Calculated properties

Within PBE+D3, a slab cut parallel to the (100) plane of CaN$_2$ (≈9 Å thick, Ca → Mg substitution at the outermost Ca sites) is found to have a work function of 2.91 eV.
Within PBE, In4AsPO10 (P1) is found to have a formation energy of -1.59 eV/atom.
Ga substituting for Ge (3-fold site) in Cr3Ge2 (P-6m2) (1 in 12) was studied in PBEsol, where its density of states within about 0.4 eV of the Fermi level equals 0.729 states/eV per atom.
The neutral V$_\text{Sb}$ defect (next to 2 Ga and 2 In) in ordered In$_{0.5}$Ga$_{0.5}$Sb (P1) (36-atom cell, chemical potentials of the pure elements) was studied in LDA (remark: doubtful: it includes the strain energy of another functional's geometry), where its formation energy equals 2.71 eV.
A sheet of MoTe2 was studied in RPBE, where its density of states within about 0.4 eV of the Fermi level equals 0.293 states/eV per atom.
Within PET-OMAD-S (machine-learned potential), SnCuAg$_2$ (P2$_1$/m) is found to have a lowest optical phonon at the zone centre (negative if imaginary) of 67.84 cm⁻¹.
hcp Pt was studied in PBE, where its volume equals 15.7 Å³/atom. Experimentally, Pt (Fm-3m) has a volume of 15.09 Å³/atom (diffraction).
the brookite TiO$_2$(010) surface (Pbca) (film thickness 13.9 Å) was studied in PBE, where its electron affinity equals 5.46 eV. As measured, TiO2 (phase not stated) has an electron affinity of 4.2 eV (approximate, solar cell photoanode).